Computed values

| Compound | Space group | Case | measured | Method | Remark | Result |
|---|---|---|---|---|---|---|
| cubic BaF<sub>2</sub> | - | - | volume = 19.86 Å³/atom (diffraction) | PET-OMat-S (machine-learned potential) | - | volume 20.7 Å³ per atom |
| AlBAs<sub>2</sub> | R3m | at p = 5 GPa | - | DFT (PBEsol) | without LO-TO splitting | ω<sub>max</sub>(Γ) 658 cm⁻¹ |